Computed values

Compound	Space group	measured	Method	Remark	Calculated band gap [eV]
Cs$_{2}$BeCl$_{4}$	Pnma	-	r2SCAN+rVV10	-	6.31
Sr$_{3}$Cu$_{2}$Sc$_{2}$O$_{5}$Se$_{2}$	I4/mmm	band gap = 2.9 eV	r2SCAN	-	2.01
pyrite-type OsS2	Pa-3	optical gap = 2.0 eV (pyrite, polycrystal)	r2SCAN	-	0.14
YFe$_{4}$P$_{12}$	Im$\bar{3}$	band gap = 0 eV (filled skutterudite, a metal, no gap)	r2SCAN	-	0.00
Ga(SO$_{4}$)F	C2/c	-	r2SCAN	-	4.97
BaPr$_{2}$ZnO$_{5}$	I4/mcm	-	r2SCAN	4f levels left out	3.45
Hg$_{4}$Te$_{3}$Se	Pmn2$_{1}$	-	r2SCAN+rVV10	-	0.00
molybdomenite (lead selenite)	-	band gap = 3.17 eV	r2SCAN	-	3.45
CoGaTeO$_{6}$	P4$_{2}$nm	-	r2SCAN+U	-	1.97
Ti$_{15}$VO$_{24}$	P1	-	r2SCAN+U	-	0.90
Li6MoN4	P42/nmc	-	r2SCAN	-	3.09
SrZrTeO6	P-31c	-	r2SCAN	-	3.68
Ru$_{2}$O$_{2}$F$_{3}$	C2/c	-	r2SCAN	-	0.13
Mo$_{8}$P$_{5}$	Pm	band gap = 0 eV (a metal, no gap)	r2SCAN	-	0.00
lithium hexafluorogallate (Li$_{3}$GaF$_{6}$)	Pna2$_{1}$	-	r2SCAN	-	7.80
CsYMo$_{2}$O$_{8}$	P2/c	-	r2SCAN	-	3.94
zinc cyanamide (ZnCN$_{2}$)	R$\bar{3}$m	ZnCN2 (I-42d): band gap = 4.32 eV (indirect gap)	r2SCAN	-	2.53
SrRh$_{6}$As$_{4}$	P$\bar{6}$m2	-	r2SCAN	-	0.00
barium zincate (BaZnO$_{2}$)	Cmcm	-	r2SCAN	-	2.82
CdZn$_{4}$Se$_{4}$S	Imm2	-	r2SCAN	-	1.75
AgIn5Se8	P-42m	band gap = 1.1 eV (polycrystal, UV-vis absorption edge)	r2SCAN+rVV10	-	0.64
EuZnAsF	P4/nmm	-	r2SCAN	-	0.25
manganese ferrocyanide (Mn$_{2}$Fe(CN)$_{6}$)	P$\bar{3}$1m	-	r2SCAN	-	3.24
Ag$_{2}$Zn$_{3}$F$_{8}$	C2/m	-	r2SCAN	-	2.05
thorium(IV) phosphide (Th$_{3}$P$_{4}$)	I$\bar{4}$3d	band gap = 0.44 eV (experimental value quoted from Schoenes et al.)	r2SCAN	-	0.53
TaPd	P4/nmm	-	r2SCAN	-	0.00
Ca$_{2}$ZnAs$_{2}$	Cmc2$_{1}$	-	r2SCAN	-	1.24
Bi$_{13}$O$_{20}$	I23	-	r2SCAN	-	0.74
LaCrN$_{3}$	C2/c	-	r2SCAN	-	1.67
GaAlSe$_{3}$	Cc	-	r2SCAN+rVV10	-	1.99
Li$_{2}$VO(SO$_{4}$)$_{2}$	I4cm	-	r2SCAN+U	-	3.05
In2MoO6	P42/mnm	-	r2SCAN	-	1.34